First-principles data

Cu2SnSr (11-20) (R-3m, #166), 6.7 Å thick by r²SCAN -> mean distance to the nearest neighbour 2.679 Å, distance between the film's outermost nuclei 4.675 Å, shortest distance between two atoms 2.545 Å
Co2CuPt3 (101) (P4/mmm, #123), 5.2 Å thick by HSE12 (remark: doubtful) -> work function 4.79 eV
Ca2Ni3RhSb4 (P-4m2, #115) by MS-PBEl -> density of states within about 0.4 eV of the Fermi level 0.588 states/eV per atom
Ni5O8 (R-3m, #166) by r²SCAN -> density of states within about 0.4 eV of the Fermi level 0.330 states/eV per atom, spin polarisation near the Fermi level 9.06 %, largest spin moment on one atom 1.706 μB
Ba2CaIn2Sb4 (010) (C2/m, #12), 5.1 Å thick by HSEsol+SOC (remark: doubtful: this k-mesh is coarse for a metal) -> electron affinity 3.34 eV
Hf2N5Ti2V (R-3m, #166), phosphorus on the nitrogen site (P_N) (next to 6 Hf), doped with 6.67% phosphorus by BEEF-vdW -> density of states within about 0.4 eV of the Fermi level 0.511 states/eV per atom
Ru3Ti4W (110) (P4/mmm, #123), 8.6 Å thick by r²SCAN -> density of states within about 0.2 eV of the Fermi level 0.880 states/eV per atom
Cd3Hg2S3Se2 (100) (C2, #5), 9.4 Å thick by r²SCAN -> surface energy 0.54 J/m²
hexagonal B2Ti, strontium on the titanium site (SrTi), 1 out of 8 by r2SCAN+rVV10 -> substitution energy 7.13 eV
CaIrCoSi2 (I-4m2), (100) surface, 7.9 Å film by HSE06 -> work function 4.16 eV
Ti4Nb3Pt2 (P-3m1) by PBEsol (remark: without LO-TO splitting) -> highest zone-center phonon 271 cm⁻¹
PbO (P212121) by r²SCAN -> volume 19.8 Å³ per atom; vs measured: PbO (P4/nmm): volume 19.65 Å³/atom (30 K, diffraction)
Ti5Pt4Pd (P4/mmm), (110) surface, 5.9 Å film by HSE06 -> work function 3.94 eV
Al3Mo2V2 (R-3m, #166) by PBEsol -> density of states within about 0.4 eV of the Fermi level 0.603 states/eV per atom
Ag4As3SbSr2 (P-4m2, #115), neutral vacant strontium site (VSr), 30-atom supercell by PBEsol -> density of states within about 0.4 eV of the Fermi level 0.319 states/eV per atom
Al5In (110) (P4/mmm, #123), 4.2 Å thick by LDA (remark: doubtful: it includes the strain energy of another functional's geometry) -> surface energy 0.97 J/m²
CaZn2GaAl (I-4m2), (100) surface, 6.1 Å film by EV93 -> density of states within about 0.2 eV of the Fermi level 0.561 states/eV per atom
Ba4GeP (Fddd, #70), gallium on the germanium site (GaGe), 1 out of 4 by HSE06 (remark: doubtful: it includes the strain energy of another functional's geometry) -> substitution energy 1.05 eV
CaBe2Ge2-type Co2P2Th by MGGAC -> magnetic moment 0.14 μB per atom
Ge2NiY (001) (Cmcm, #63), 6.2 Å thick by HSE06 -> work function 4.19 eV
Cu6Zn5Ge (P2/m), (001) surface, 19.1 Å film by LDA (remark: doubtful: it includes the strain energy of another functional's geometry) -> surface energy 1.42 J/m²
C3Sc4 (I-43d, #220), germanium on the carbon site (GeC), 1 out of 12 by PBEsol -> substitution energy 0.99 eV
In6GaAlP8 (R3m), neutral In vacancy (site 5 of 6), 48-atom cell, from the pure elements by OFR2 (remark: doubtful: it includes the strain energy of another functional's geometry) -> formation energy 4.30 eV
SeSn6Te4 (C2, #5) by r²SCAN -> formation energy -0.13 eV per atom
Cu8Ti (I4/mmm, #139), silver on the copper site (AgCu) (next to 10 Cu and 2 Ti), 1 out of 24 by r²SCAN -> substitution energy 0.57 eV
fergusonite LaNbO4 (C2/c, #15) by CAM-B3LYP (remark: doubtful: the cell's symmetry or starting geometry may have kept it from a lower structure) -> calculated widest gap near the Fermi level 9.079 eV, calculated gap between filled and empty levels 9.079 eV; vs measured: band gap 4.35 eV (monoclinic fergusonite, powder, UV-vis diffuse reflectance)
PtSe6Ti3 (R-3, #148), neutral vacant selenium site (VSe), 30-atom supercell by HSE06 -> density of states within about 0.4 eV of the Fermi level 0.387 states/eV per atom
Ag2BaBi2 (100) (P4/nmm, #129), 9.9 Å thick by r2SCAN+SOC -> calculated band gap 0.00 eV
Mo (001) (Pm-3n, #223), 5.6 Å thick by MS0 (remark: doubtful: it includes the strain energy of another functional's geometry) -> surface energy 3.22 J/m²; vs measured: Mo (phase not stated): mean surface energy 2.63 J/m² (at melting point, in vacuum, zero creep)
Pb4Se4SnTe (R-3m, #166) by PBEsol -> formation energy -0.48 eV per atom
Mo2Si10W3 (I4/mmm, #139), antimony on the silicon site (SbSi) (site 2 of 5), doped with 5% antimony by r²SCAN -> lattice constant a 3.233 Å, lattice constant c 39.42 Å, mean distance from the doped site to its 10 nearest neighbours 2.716 Å, change in volume per atom 2.495 %
GaInSb2 (Pm, #6), germanium on the antimony site (GeSb) (site 5 of 6), 1 out of 12 by PBEsol -> substitution energy 0.46 eV